Calculated properties

With r²SCAN, we obtain for PbRhO3 (Fd-3m) (non-spin-polarized) an E_form of -1.00 eV per atom.

With GGA-PBE, we obtain for LiI (I-43m) an E_form of -1.21 eV per atom. In the lab, LiI (NaCl type, Fm-3m) shows a formation enthalpy of -1.4 eV/atom (298 K).

With r²SCAN, we obtain for Rb2LiInF6 (Fm-3m) a crystallographic density Dx of 4.59 g/cm3, an energy relative to competing phases of -24 meV atom⁻¹ and a cohesive energy per atom of 4.10 eV per atom.

Calculations on PaO2H (Fm-3m) with r²SCAN yield an E_form of -2.71 eV per atom.

Calculations on ZnCo3Fe8O16 (P1) with r²SCAN+U yield a largest atom-resolved magnetic moment of 3.96 μ_B, a volume magnetization μ0M of 0.51 T and an energy advantage of parallel spin alignment over the best alternative arrangement of -159 meV per magnetic atom.

With r²SCAN+U, we obtain for Mn2GeTcO6 (R3) a theoretical lowest direct bandgap of 1.74 eV.

Calculations on MnFeB (Fmmm) (no spin) with r²SCAN yield a mean atomic volume of 8.4 Å^3/atom.

With r²SCAN+D4, we obtain for zavaritskite (BiOF) a crystallographic density Dx of 9.40 g/cm3 and an energy relative to competing phases of -28 meV atom⁻¹. When it is measured, the density is 9 g/cm³ (zavaritskite, synthetic).

With r²SCANh, we obtain for NaLiO (I4/mmm) a magnetic moment per atom of 0.00 μB/atom.

With r²SCAN, we obtain for Ta3BeB5 (R32) an E_form of -0.72 eV per atom.

With r²SCAN+U, we obtain for Rb2Sr3O4 (P-3m1) a magnetic moment per atom of 0.00 μB/atom.

With r²SCAN+rVV10, we obtain for Ra2BaAg3P3 (P-62m) a magnetic moment per atom of 0.00 μB/atom.

Calculations on Be4TeO7 (F-43m) with GGA-PBE yield a crystallographic density Dx of 4.08 g/cm3, an energy relative to competing phases of -53 meV atom⁻¹ and a cohesive energy per atom of 5.40 eV per atom. Experiment gives it a density of 4.2 g/cm³ (cubic, powder, measured density).

With r²SCAN, we obtain for SrMgSi (Pnma) a mean atomic volume of 25.4 Å^3/atom.

With PET-OMATPES scaled to r²SCAN, in a cluster expansion on structures that the potential relaxed and DFT didn't, we obtain for kutnohorite CaMn(CO3)2 (pair: Ca Mn) a DFT-scaled disordering temperature from a machine-learning potential's cluster expansion of 620 K, a temperature at which the structure becomes fully disordered in a machine-learning potential's cluster expansion, rescaled to DFT of 630 K, a proportion of anti-site defects at 1000 K (MLIP-based CE, DFT-scaled) of 50 % and an E_ord (MLIP-CE, scaled to DFT) of 9 meV atom⁻¹.

With GGA-PBE, we obtain for CaClF (Pnma) a crystallographic density Dx of 2.04 g/cm3 and a cohesive energy per atom of 4.64 eV per atom.

Calculations on NiPd2F6 (P-31m) with r²SCAN+U yield an E_form of -1.67 eV per atom.

With r²SCAN, we obtain for La2NiFeO6 (R-3) a theoretical bandgap energy of 0.00 eV.

With r²SCAN, we obtain for Y2Co3In (P6_3/mmc) an E_form of -0.17 eV per atom.

With B3LYP, we obtain for NiCO3 (R-3c) a mean atomic volume of 9.3 Å^3/atom. As measured, NiCO3 (R-3c) has a volume of 9.05 Å³/atom (diffraction).

With r²SCAN+rVV10, we obtain for K2Ba4S5 (P-3m1) a crystallographic density Dx of 3.68 g/cm3, an energy relative to competing phases of 34 meV atom⁻¹ and a cohesive energy per atom of 4.47 eV per atom.

Calculations on LaNiSb2 (P4/nmm) with r²SCAN+rVV10 yield an E_form of -0.86 eV per atom.

Calculations on CaMn4O5 (R-3m) with r²SCAN yield a r2SCAN saturation magnetization μ_0M_s of 0.00 T.

With r²SCAN+rVV10, we obtain for KHgBi (P-6m2) a magnetic moment per atom of 0.00 μB/atom.